* Ba$_{3}$Al$_{2}$Ge$_{2}$ (Immm): OFR2 volume 31.0 Å^3/atom
* Cd$_{3}$Sn$_{2}$SSe$_{4}$ (R3m): DFT-PBEsol volume 30.1 Å^3/atom
* Zr5Te4 (I4/m), +1% uniaxial strain along [100]: CHGNet 0.3.0 (machine-learned potential) volume 25.9 Å^3/atom; vs observed: unstrained Zr5Te4 (I4/m): volume 24.74 Å³/atom (293 K, diffraction)
* RhPd$_{3}$ (Pmmn): MACE-MPA-0 (machine-learned potential) formation energy per atom 0.09 eV per atom
* RuAgCo$_{2}$Al$_{4}$ (I4/mmm): PET-OMat-S (machine-learned potential) Hill-averaged shear modulus G$_{H}$ 80.74 GPa, VRH Young's modulus 207.1 GPa, C11 264.5 GPa, C12 88.23 GPa, C13 130.9 GPa, C33 202.7 GPa
* Li$_{2}$MgCdSb$_{2}$ (P$\bar{4}$m2): DFT (LDA) min. optical phonon freq. at Γ (imag. as negative) 55.98 1/cm
* PbP$_{2}$O$_{6}$F$_{2}$ (P$\bar{3}$): SevenNet-0+D3(BJ) (machine-learned potential) (remark: doubtful: it relaxed to a cell whose proportions differ from the given one's by over 8%) min. optical phonon freq. at Γ (imag. as negative) 78.16 1/cm
* W$_{3}$Pb (Pm$\bar{3}$n): LDA (VWN) density of electronic states g(E) within roughly 0.2 eV on either side of the Fermi level 0.598 states/eV per atom
* W2Co3PtNi2 (Pmm2), +0.75% uniaxial strain along [001]: DFT-r2SCAN first-shell Co bond distance (max.) 2.809 Å, strain averaged over the two transverse directions -0.278 %
* CoNi$_{4}$Cu$_{3}$ (Cmmm): EAM (force field) (remark: without LO-TO splitting) highest Γ-point phonon frequency 306 1/cm
* Cs$_{5}$AuO$_{2}$Se (P4/mmm): DFT (LDA) min. optical phonon freq. at Γ (imag. as negative) 18.51 1/cm
* HgTlAsSe (R3m): PET-OMAD-S (machine-learned potential) Hill-averaged shear modulus G$_{H}$ 18.01 GPa, VRH Young's modulus 48.04 GPa, C11 76.51 GPa, C12 35.33 GPa, C13 31.22 GPa, C33 84.56 GPa
* HfZrGe$_{2}$O$_{8}$ (P$\bar{4}$2m): revTPSS calculated band gap E$_{g}$ 1.28 eV
* ScCo2NbO6 (R3): PBE+U lattice parameter a 5.259 Å, length of lattice vector c 14.29 Å
* A15 Nb3Al (Pm-3n): DFT-r2SCAN density of electronic states g(E) within roughly 0.2 eV on either side of the Fermi level 1.501 states/eV per atom
* Lu$_{3}$O (P6$_{3}$/mcm): DFT-HSE06 min. optical phonon freq. at Γ (imag. as negative) 81.58 1/cm
* CsVCl6 (C2/m): SevenNet-0 (machine-learned potential) Hill-averaged shear modulus G$_{H}$ 2.10 GPa, VRH Young's modulus 5.89 GPa, total energy with respect to the R$\bar{3}$m structure -5.76 meV/atom, ν$_{H}$ 0.401, v$_{L}$ (polycrystal) 2.239 km/s, isotropic aggregate V$_{S}$ 0.909 km/s
* magnesium silicon nitride (Cm): vdW-DF-cx (remark: doubtful) reciprocal of the direction-averaged inverse hole effective mass 1.302 m_e
* Na$_{2}$TiN$_{2}$ (P$\bar{3}$m1), with the lattice vectors of Cu$_{2}$TiN$_{2}$: DFT-r2SCAN ν$_{H}$ 0.284, v$_{L}$ (polycrystal) 6.697 km/s, isotropic aggregate V$_{S}$ 3.677 km/s, Debye temperature from elastic constants 564.3 K
* Ta$_{4}$Co$_{3}$ (P6/mmm): HSEsol density of electronic states g(E) within roughly 0.2 eV on either side of the Fermi level 0.493 states/eV per atom
* USn (R-3m), +0.8% uniaxial strain along [0001]: DFT-PBEsol lattice parameter a 3.077 Å, length of lattice vector c 16.67 Å, density 12.99 g/cm3, average distance from each atom to its closest neighbor 3.077 Å, smallest first-neighbour distance of tin 3.077 Å, first-shell Sn bond distance (max.) 3.298 Å
* Al$_{3}$S$_{4}$ (C2/m): DFT-PBEsol volume 17.3 Å^3/atom
* Cs$_{3}$K$_{2}$AgSb$_{2}$ (R$\bar{3}$m): DFT-r2SCAN conduction-band effective mass 0.21 m_e
* Zr2Nb4FeAs2 (Amm2): DFT-r2SCAN density 8.051 g/cm3, average distance from each atom to its closest neighbor 2.632 Å, lattice parameter a 3.467 Å, b-axis lattice constant 12.54 Å, length of lattice vector c 7.210 Å, average distance from the Nb site to its first coordination shell 3.016 Å